[GGA-PBE] MnCoF2Cl2 (Cmmm): net spin moment = 0.33 Bohr magnetons per atom
[GGA-PBEsol] MgCr2O4 (I41/amd): calculated energy band gap = 1.38 eV; vs lab value: MgCr2O4 (Fd-3m): band gap = 2.98 eV (nanostructure)
[PBEsol+U] Bi2FeAlO6 (P4/mmm), at 8 GPa: density of states within about 0.2 eV of the Fermi energy = 0.045 states/eV per atom, spin polarization around the Fermi energy = 39.68 %
[r²SCAN] Ge3Si3N8 (Pm), +1.6% (001) biaxial strain: mean in-plane normal stress in the tension-positive convention = 6.521 GPa
[WC] TiSi (Cmmm), +2.4% biaxial strain in (100), no Poisson relaxation: density of states within about 0.2 eV of the Fermi energy = 0.593 states/eV per atom
[SevenNet-l3i5 (machine-learned potential)] NiAs-type MnSe, +1% (0001) biaxial strain: E_strain = 1.401 meV/atom, mean in-plane normal stress in the tension-positive convention = 1.170 GPa
[SevenNet-0 (machine-learned potential)] MgCuPCl (Pmm2), -1.5% [100] uniaxial strain: average volume per atom = 20.9 Å3/atom
[PET-OMAD-S (machine-learned potential)] Cd2SSe (P-4m2): formation energy per atom = -0.59 eV atom⁻¹
[PBE+D3(BJ)] ZnSiN2 (R3m): average volume per atom = 10.5 Å3/atom
[HSE06@PBE] InGa3Al2N6 (P3m1): calculated energy band gap = 1.98 eV
[GGA-PBEsol] BaCl2 (Pnma): calculated energy band gap = 4.88 eV
[GGA-PBEsol] α-LiAlO2 (R-3m), +2.4% biaxial strain in (0001), no Poisson relaxation: nearest-neighbor distance averaged over all atoms = 1.991 Å, shortest Li–X distance (X in the first shell) = 2.140 Å, maximum distance from Li to its first-shell neighbors = 2.140 Å